{"compound": "RuCoNiSi₆", "space_group": "P3m1, #156", "system": "under 4.5 GPa pressure", "method": "r²SCAN", "cell volume per atom [Å3/atom]": 13.1}
{"compound": "AlInGa₄As₆", "space_group": "Cm, #8", "method": "PBE+D3(BJ)", "cell volume per atom [Å3/atom]": 23.9}
{"compound": "HfSnS₃Se", "space_group": "Cm, #8", "system": "(001) in-plane biaxial strain of +1%", "method": "rev-vdW-DF2", "cell volume per atom [Å3/atom]": 23.9}
{"compound": "R8 germanium", "space_group": "R-3, #148", "method": "PBEsol", "cell volume per atom [Å3/atom]": 20.6, "lab value": "Ge (Fd-3m): volume = 22.63 Å³/atom (298 K, diffraction)"}
{"compound": "Cu3Au-type PaIr₃", "system": "(001) in-plane biaxial strain of +2.4%", "method": "PET-MAD-S 1.6 (machine-learned potential)", "cell volume per atom [Å3/atom]": 17.5, "lab value": "unstrained PaIr3 (Pm-3m): volume = 16.57 Å³/atom (diffraction)"}
{"compound": "MoRu₃", "space_group": "P-6m2, #187", "system": "[11-20] axis strained uniaxially by +1.5%", "method": "PBE", "cell volume per atom [Å3/atom]": 14.3}
{"compound": "AlGa3P4", "space_group": "P-43m", "system": "+3% biaxial strain in the (001) plane", "method": "PBEsol", "cell volume per atom [Å3/atom]": 20.8}
{"compound": "Cu₆Ir₃Pt", "space_group": "P-6m2, #187", "method": "PBEsol", "cell volume per atom [Å3/atom]": 12.9}
{"compound": "Cu2OSe", "space_group": "P-4m2", "system": "-0.8% biaxial strain in the (001) plane", "method": "PBE", "cell volume per atom [Å3/atom]": 15.4}
{"compound": "La2TaAsO8", "space_group": "Cm", "method": "PBE", "cell volume per atom [Å3/atom]": 13.2}
{"compound": "Mn₆ZnGaC₂", "space_group": "P4/mmm, #123", "method": "PBEsol", "cell volume per atom [Å3/atom]": 10.8}
{"compound": "HfTa2Nb2C5", "space_group": "Imm2", "system": "+3% biaxial strain in the (001) plane", "method": "PET-OMAD-S (machine-learned potential)", "cell volume per atom [Å3/atom]": 11.6}
{"compound": "Sr₂TiSnO₆", "space_group": "I4/m, #87", "system": "(001) in-plane biaxial strain of -0.5%", "method": "PBEsol", "cell volume per atom [Å3/atom]": 12.4}
{"compound": "brookite titanium(IV) oxide", "space_group": "Pbca, #61", "system": "(001) in-plane biaxial strain of -4.5%", "method": "PET-OMat-S (machine-learned potential)", "cell volume per atom [Å3/atom]": 10.5, "lab value": "unstrained TiO2 (Pbca): volume = 10.72 Å³/atom (diffraction)"}
{"compound": "MoRu", "space_group": "P-6m2, #187", "system": "(0001) in-plane biaxial strain of -0.8%", "method": "PBEsol", "cell volume per atom [Å3/atom]": 14.1}
{"compound": "Ge₂Si₃", "space_group": "R3m, #160", "system": "(0001) in-plane biaxial strain of +2.4%", "method": "PBE", "cell volume per atom [Å3/atom]": 22.5}